FeP2 [I4/mcm] by HISS → computed energy gap 0.00 eV; vs expt.: FeP2 (Pnnm): band gap 0.37 eV
cubic lithium gold bromide (Li2AuBr) [Fm-3m, No. 225] by vdW-DF-cx → lowest q = 0 optical phonon frequency ν_opt (minus sign if imaginary) 77.80 cm^-1
trigonal Cd2SiO4 [P-3m1, No. 164] by vdW-DF-cx (remark: doubtful: it includes the strain energy of another functional's geometry) → formation energy from the elements -1.84 eV atom⁻¹
CaTlSbBr2Cl4 [C2], -1.5% uniaxial strain along [001] by DFT-PBEsol → energy relative to the unstrained structure 0.213 meV per atom, tension-positive uniaxial stress -0.140 GPa
orthorhombic ruthenium nitride (RuN2) [Pnnm, No. 58], at 6 GPa by DFT-HSE06 → lowest q = 0 optical phonon frequency ν_opt (minus sign if imaginary) 166.2 cm^-1
monoclinic Hf2ZrSSe5 [Cm, No. 8], under biaxial strain of +2% in the (001) plane, other dimensions fixed by MACE-MPA-0+D3(BJ) (machine-learned potential) → energy relative to the unstrained structure 7.575 meV per atom, mean biaxial stress (tension positive) 2.436 GPa
tetragonal Zr2GeSnO8 [I-4, No. 82] by DFT-r2SCAN → formation energy from the elements -2.77 eV atom⁻¹
tetragonal barium copper oxide (BaCu2O2) [I41/amd, No. 141], [100]–[001] shear strain: +3% by DFT-PBEsol → energy relative to the unstrained structure 0.767 meV per atom, shear stress σs 0.512 GPa
monoclinic sodium bismuth titanium oxide (NaBiTi2O6) [C2/m, No. 12] by r2SCAN+D3(BJ)-ATM → formation energy from the elements -2.59 eV atom⁻¹
1T-HfS2, ε = +3% along [1-100], all other strain components zero by r2SCAN+D3(BJ) → energy relative to the unstrained structure 8.927 meV per atom, tension-positive uniaxial stress 4.355 GPa
rhombohedral Ca2IrNi intermetallic [R3m, No. 160] by r2SCAN+D3(BJ) → formation energy from the elements -0.22 eV atom⁻¹
rhombohedral ordered CdS0.8Se0.2 [R3m, No. 160], at 8 GPa by DFT-HSE06 → computed energy gap 1.92 eV